{"compound": "MoN (molybdenum nitride)", "space_group": "#139", "system": "on the lattice of CrN", "method": "HSE03", "calculated bandgap [eV]": 0.00, "measured": "unstrained MoN (P63mc): band gap = 0 eV (a metal, no gap)"}
{"compound": "LuGeTe", "space_group": "#129", "method": "DFT-PBEsol", "calculated bandgap [eV]": 0.00}